First-principles data

TeAsCl [P63mc]
functional: rVV10
stiffness matrix element C13: 20.53 GPa
stiffness matrix element C33: 43.21 GPa
stiffness matrix element C44: 15.87 GPa
Poisson's ratio (Voigt–Reuss–Hill average): 0.270

CoNiGeSi [Pmc21]
functional: PBEsol
θD from the mean sound velocity: 468.0 K

CsLuTe2 [R-3m]
functional: AM05
harmonic mean of the directional hole effective masses: 0.292 m0

TaMo2C [P63/mmc]
functional: SCAN
remark: doubtful: it includes the strain energy of another functional's geometry
formation energy: 0.01 eV atom⁻¹

MoIr5 [Cmmm]
functional: PET-OMat-S (machine-learned potential)
remark: without LO-TO splitting
maximum zone-center phonon frequency (no LO-TO splitting): 227 cm^-1

PdNiSi [P42/mmc]
functional: GAM
formation energy: -0.43 eV atom⁻¹

lithiowodginite (LiTa3O8)
functional: r²SCAN
a-axis lattice constant: 9.429 Å
cell length b: 11.56 Å
lattice constant c: 5.045 Å
density ρ: 8.185 g/cm³
average nearest-neighbor distance ⟨dNN⟩: 1.920 Å
interaxial angle β in the conventional cell: 90.94 deg
experimental value: a = 9.41, b = 11.521, c = 5.051 Å (neutron powder diffraction, on the paper's own axes)

Ba2Y2O5 [Ima2]
functional: PBEsol
θD from the mean sound velocity: 351.1 K